{"formula": "B2 IrSc", "xc": "B3LYP", "average volume per atom [Å^3/atom]": 17.0, "measured": "volume = 16.48 Å³/atom (diffraction)"}
{"formula": "face-centered cubic lead", "xc": "BEEF-vdW", "average volume per atom [Å^3/atom]": 33.2, "measured": "volume = 30.32 Å³/atom (diffraction)"}
{"formula": "marcasite ruthenium diphosphide", "xc": "r²SCAN", "average volume per atom [Å^3/atom]": 14.6, "measured": "volume = 14.42 Å³/atom (diffraction)"}
{"formula": "cubic Laves phase Cr2Zr", "xc": "r²SCANh", "average volume per atom [Å^3/atom]": 17.8, "measured": "volume = 15.65 Å³/atom (diffraction)"}
{"formula": "orthorhombic bismuth sulfide", "xc": "r²SCAN", "average volume per atom [Å^3/atom]": 26.1, "measured": "volume = 25.35 Å³/atom (diffraction)"}
{"formula": "Ba5Nb4O15", "sg": "P-3m1", "xc": "rVV10", "average volume per atom [Å^3/atom]": 14.7, "measured": "volume = 14.28 Å³/atom (298 K, diffraction)"}
{"formula": "1T-SnSe2", "sg": "P-3m1", "xc": "B3LYP", "remark": "it relaxed far from the starting structure", "average volume per atom [Å^3/atom]": 47.9, "measured": "volume = 25.73 Å³/atom (diffraction)"}
{"formula": "1T-chromium ditelluride", "xc": "AM05", "average volume per atom [Å^3/atom]": 24.4}